With vdW-DF-cx, we obtain for γ-Ag<sub>2</sub>WO<sub>4</sub> a volume of 14.4 Å³ per atom.

With r2SCAN+rVV10, we obtain for LiI (Fm-3m) a volume of 26.5 Å³ per atom. In experiments on LiI (Fm-3m), the volume is 27.00 Å³/atom (diffraction).